compound, space group, method, result, experimental value
Cs₃TaS₄ (cesium tantalum sulfide), #198, r2SCAN+rVV10, V/N 36 Å3/atom, "Cs3TaS4 (Pnma): volume = 35.46 Å³/atom (153 K, diffraction)"
intermetallic TbMg₇, #229, DFT (PBE), E_form 0.0 eV per atom, -
Cu₂NiSn₃S₈ (copper nickel tin sulfide), #166, r2SCAN meta-GGA, E_form -0.5 eV per atom, -
Rb2AgCuF6, Fm-3m, r2SCAN meta-GGA, V/N 15 Å3/atom, -
KMnRhS3, Cmcm, r2SCAN meta-GGA, maximum on-site magnetic moment 3.70 Bohr magnetons; magnetisation μ_0M 0.00 T; energetic preference for ferromagnetism over the lowest-lying alternative ordering -144 meV per magnetic atom, -
CaLa₃Co₄O₁₂ (calcium lanthanum cobalt oxide), #204, PBE+U, net magnetization 0.3 μB per atom, -
Cu₂CoF₉ (copper cobalt fluoride), #164, r2SCAN+U, calculated density 3.75 g/cm3; decomposition energy ΔE_d (compound minus competing phases) 36 meV/atom, -
RbCuFeF₇ (rubidium copper iron fluoride), #7, r2SCAN+U, net magnetization 0.0 μB per atom, -
InHfTaO₆ (indium hafnium tantalum oxide), #149, HSE06 hybrid DFT, V/N 12 Å3/atom, -
LiVCl₃ (lithium vanadium chloride), #182, r2SCAN+U, calculated density 2.69 g/cm3; decomposition energy ΔE_d (compound minus competing phases) 33 meV/atom, -
Ca₂IrO₄ (calcium iridium oxide), #55, r2SCAN meta-GGA, calculated density 6.43 g/cm3; decomposition energy ΔE_d (compound minus competing phases) 27 meV/atom; cohesive energy E_c 5.50 eV per atom; DOS at the Fermi level 0.23 per eV per atom, -
ZrTa6B4C5, R-3m, DFT (PBEsol), theoretical band gap 0.0 eV, -
D019 Co₃Pt, #194, r2SCAN meta-GGA, E_form -0.1 eV per atom, -
KFe₄O₇ (potassium iron oxide), #149, r2SCAN meta-GGA, E_form -1.7 eV per atom, -
Ba₂ZnGa₂Si (barium zinc gallium silicide), #187, r2SCAN meta-GGA, calculated density 5.06 g/cm3; decomposition energy ΔE_d (compound minus competing phases) 0 meV/atom; cohesive energy E_c 3.17 eV per atom; DOS at the Fermi level 0.26 per eV per atom, -
Co2TeSe, P-6m2, r2SCAN+rVV10, V/N 17 Å3/atom, -